First-principles data

With GGA-PBEsol, we obtain for Na3SbO3 in I-43m a lattice parameter along the a axis of 9.477 angstrom, a crystallographic density Dx of 3.726 g/cm³, a ⟨dNN⟩ of 2.143 angstrom, a minimum first-shell coordination distance d_min of Sb of 1.962 angstrom and a maximum distance from Sb to its first-shell neighbors of 1.962 angstrom.
Calculations on ScCo6InN2 in P4/mmm (-1% biaxial strain in the (001) plane) with GGA-PBEsol yield a lattice parameter along the a axis of 3.747 angstrom, a c-axis lattice parameter of 7.642 angstrom, a crystallographic density Dx of 8.381 g/cm³, a ⟨dNN⟩ of 2.036 angstrom, a minimum first-shell coordination distance d_min of Co of 1.873 angstrom and a maximum distance from Co to its first-shell neighbors of 1.927 angstrom.
Calculations on Ge13Si3 in Cm (-1.5% uniaxial strain along [010]) with GGA-PBE yield a lattice parameter along the a axis of 26.51 angstrom, a b-axis length of 3.980 angstrom, a c-axis lattice parameter of 7.007 angstrom, a crystallographic density Dx of 4.640 g/cm³, a ⟨dNN⟩ of 2.451 angstrom and a minimum first-shell coordination distance d_min of Si of 2.431 angstrom.
With PBE+D3(BJ), we obtain for HfZrSn2S8 in P3m1 (+0.8% biaxial strain in the (0001) plane) a lattice parameter along the a axis of 3.672 angstrom, a c-axis lattice parameter of 23.17 angstrom, a crystallographic density Dx of 4.685 g/cm³, a ⟨dNN⟩ of 2.570 angstrom, a minimum first-shell coordination distance d_min of Hf of 2.551 angstrom and a maximum distance from Hf to its first-shell neighbors of 2.552 angstrom.
With GGA-PBEsol, we obtain for HfPtSi in Pnma (+1.5% biaxial strain in the (001) plane) a lattice parameter along the a axis of 6.629 angstrom, a b-axis length of 3.924 angstrom, a c-axis lattice parameter of 7.423 angstrom, a crystallographic density Dx of 13.82 g/cm³, a ⟨dNN⟩ of 2.549 angstrom and a minimum first-shell coordination distance d_min of Pt of 2.459 angstrom. Experimentally, HfPtSi (Pnma) has a = 6.55, b = 3.881, c = 7.505 Å (quoted from experiment, on the paper's own axes).
With GGA-PBEsol, we obtain for Ga4AlP4As in R3m a lattice parameter along the a axis of 3.880 angstrom, a c-axis lattice parameter of 47.52 angstrom, a crystallographic density Dx of 4.057 g/cm³ and a ⟨dNN⟩ of 2.365 angstrom.
With GGA-PBE, we obtain for HfZrO4 in Pc (at 4.5 GPa) a lattice parameter along the a axis of 5.122 angstrom, a b-axis length of 5.218 angstrom, a c-axis lattice parameter of 5.290 angstrom, a crystallographic density Dx of 7.944 g/cm³, a ⟨dNN⟩ of 2.083 angstrom and a minimum first-shell coordination distance d_min of Hf of 2.053 angstrom.
Calculations on a two-dimensional crystal of VSn2PtS8 with LDA yield a lattice parameter along the a axis of 6.123 angstrom, a b-axis length of 7.056 angstrom, a ⟨dNN⟩ of 2.371 angstrom, a thickness t measured between outermost atomic centres of 2.943 angstrom, a minimum first-shell coordination distance d_min of Pt of 2.349 angstrom and a maximum distance from Pt to its first-shell neighbors of 2.368 angstrom.
Calculations on NbWS2Se2 in P3m1 (-1.6% biaxial strain in the (0001) plane) with PBE+D3(BJ) yield a lattice parameter along the a axis of 3.233 angstrom, a c-axis lattice parameter of 12.36 angstrom, a crystallographic density Dx of 7.399 g/cm³, a ⟨dNN⟩ of 2.468 angstrom, a minimum first-shell coordination distance d_min of Se of 2.536 angstrom and a maximum distance from Se to its first-shell neighbors of 2.572 angstrom.
With rev-vdW-DF2, we obtain for PbCdTe2 in P-6m2 a lattice parameter along the a axis of 4.587 angstrom, a c-axis lattice parameter of 18.31 angstrom, a crystallographic density Dx of 5.722 g/cm³, a ⟨dNN⟩ of 2.911 angstrom, a minimum first-shell coordination distance d_min of Te of 2.770 angstrom and a maximum distance from Te to its first-shell neighbors of 3.059 angstrom.
Calculations on PbSiP2 in R3m (+0.8% biaxial strain in the (0001) plane) with PBE+D3(BJ) yield a lattice parameter along the a axis of 3.764 angstrom, a c-axis lattice parameter of 25.23 angstrom, a crystallographic density Dx of 4.783 g/cm³, a ⟨dNN⟩ of 2.347 angstrom, a minimum first-shell coordination distance d_min of P of 2.193 angstrom and a maximum distance from P to its first-shell neighbors of 2.359 angstrom.
Calculations on W2Mo2GeSi7 in P4mm (+1.2% biaxial strain in the (001) plane) with r²SCAN yield a lattice parameter along the a axis of 3.262 angstrom, a c-axis lattice parameter of 15.66 angstrom, a crystallographic density Dx of 8.260 g/cm³, a ⟨dNN⟩ of 2.579 angstrom, a minimum first-shell coordination distance d_min of Ge of 2.622 angstrom and a maximum distance from Ge to its first-shell neighbors of 2.701 angstrom.
With GGA-PBE, we obtain for DyV6P6 in P6/mmm a lattice parameter along the a axis of 5.158 angstrom and a c-axis lattice parameter of 7.828 angstrom.
With GGA-PBE, we obtain for CuPt-ordered Ga2AsSb (-3% uniaxial strain along [1-100]) a lattice parameter along the a axis of 4.152 angstrom, a c-axis lattice parameter of 20.85 angstrom, a crystallographic density Dx of 5.274 g/cm³, a ⟨dNN⟩ of 2.526 angstrom, a minimum first-shell coordination distance d_min of Ga of 2.486 angstrom and a maximum distance from Ga to its first-shell neighbors of 2.688 angstrom.
Calculations on TaWMo2Si8 in I-4m2 (+3% biaxial strain in the (001) plane) with GGA-PBE yield a lattice parameter along the a axis of 4.714 angstrom, a c-axis lattice parameter of 15.76 angstrom, a crystallographic density Dx of 7.412 g/cm³, a ⟨dNN⟩ of 2.613 angstrom, a minimum first-shell coordination distance d_min of Mo of 2.625 angstrom and a maximum distance from Mo to its first-shell neighbors of 2.698 angstrom.
Calculations on Zn2Cr2SiO7 in P-42_1m with PBE+U yield a lattice parameter along the a axis of 7.906 angstrom and a c-axis lattice parameter of 5.166 angstrom.
Calculations on SnSi4C5 in P3m1 (+3% uniaxial strain along [11-20]) with GGA-PBEsol yield a lattice parameter along the a axis of 3.182 angstrom, a c-axis lattice parameter of 13.03 angstrom, a crystallographic density Dx of 4.156 g/cm³, a ⟨dNN⟩ of 1.905 angstrom, a minimum first-shell coordination distance d_min of C of 1.848 angstrom and a maximum distance from C to its first-shell neighbors of 2.061 angstrom.
Calculations on MnPt6Ni5 in P4/mmm (-1% biaxial strain in the (001) plane) with GGA-PBE yield a lattice parameter along the a axis of 2.711 angstrom, a c-axis lattice parameter of 22.12 angstrom, a crystallographic density Dx of 15.52 g/cm³, a ⟨dNN⟩ of 2.653 angstrom, a minimum first-shell coordination distance d_min of Mn of 2.711 angstrom and a maximum distance from Mn to its first-shell neighbors of 2.711 angstrom.
Calculations on W2Mo2S3Se5 in P3m1 with PBE+D3(BJ) yield a lattice parameter along the a axis of 3.229 angstrom, a c-axis lattice parameter of 25.02 angstrom, a crystallographic density Dx of 7.724 g/cm³, a ⟨dNN⟩ of 2.468 angstrom, a minimum first-shell coordination distance d_min of W of 2.415 angstrom and a maximum distance from W to its first-shell neighbors of 2.533 angstrom.
With r²SCAN, we obtain for NASICON-type RbSn2P3O12 a lattice parameter along the a axis of 8.334 angstrom, a c-axis lattice parameter of 24.11 angstrom, a crystallographic density Dx of 4.175 g/cm³ and a ⟨dNN⟩ of 1.660 angstrom. Experiment gives RbSn2P3O12 (R-3) a = 8.34, c = 24.007 Å (293 K, diffraction) and a density of 4.187 g/cm³ (NASICON type, single crystal, 298 K, X-ray density, single-crystal X-ray diffraction).
With GGA-PBEsol, we obtain for SiC3 in P-4m2 (+4.5% biaxial strain in the (001) plane) a lattice parameter along the a axis of 2.908 angstrom, a c-axis lattice parameter of 4.017 angstrom, a crystallographic density Dx of 3.135 g/cm³, a ⟨dNN⟩ of 1.731 angstrom, a minimum first-shell coordination distance d_min of C of 1.692 angstrom and a maximum distance from C to its first-shell neighbors of 1.850 angstrom.
With GGA-PBE, we obtain for Hf3ZrNb2N6 in P3m1 (-1% biaxial strain in the (0001) plane) a lattice parameter along the a axis of 3.164 angstrom, a c-axis lattice parameter of 15.71 angstrom, a crystallographic density Dx of 10.93 g/cm³, a ⟨dNN⟩ of 2.231 angstrom, a minimum first-shell coordination distance d_min of Hf of 2.213 angstrom and a maximum distance from Hf to its first-shell neighbors of 2.273 angstrom.
Calculations on MgAuGa in P-62m (+1% biaxial strain in the (11-20) plane) with r²SCAN yield a lattice parameter along the a axis of 7.399 angstrom, a c-axis lattice parameter of 3.419 angstrom, a crystallographic density Dx of 9.024 g/cm³, a ⟨dNN⟩ of 2.710 angstrom, a minimum first-shell coordination distance d_min of Mg of 2.797 angstrom and a maximum distance from Mg to its first-shell neighbors of 3.419 angstrom. Experiment gives unstrained MgAuGa (P-62m) a = 7.368, c = 3.374 Å (296 K, diffraction).
With GGA-PBE, we obtain for Zr2Ni2ZnGe in Amm2 (-2% uniaxial strain along [010]) a lattice parameter along the a axis of 8.251 angstrom, a b-axis length of 5.026 angstrom, a c-axis lattice parameter of 8.854 angstrom, a crystallographic density Dx of 7.921 g/cm³, a ⟨dNN⟩ of 2.596 angstrom and a minimum first-shell coordination distance d_min of Zr of 2.839 angstrom.